Simulation summary

According to DFT (r2SCAN), EuHP4O12 (P-1) has a volume of 12.9 Å^3/atom. In experiments on it, the volume is 13.01 Å³/atom (diffraction). At the r²SCAN+U+rVV10 level, Fe2TcBr8 (C2/m) shows a volume of 29.4 Å^3/atom. According to DFT (r2SCAN), AgLa2Rh4Sn3 (P-4m2) has a volume of 21.4 Å^3/atom. According to DFT (r2SCAN), Co2NV4 (Fd-3m) has a volume of 11.2 Å^3/atom.